First-principles data

Task: estimate the HSEsol result for SrFe2As2 in I4/mmm.
Answer: volume 19.9 A^3/atom
Measurements on it find a volume of 19.04 Å³/atom (diffraction).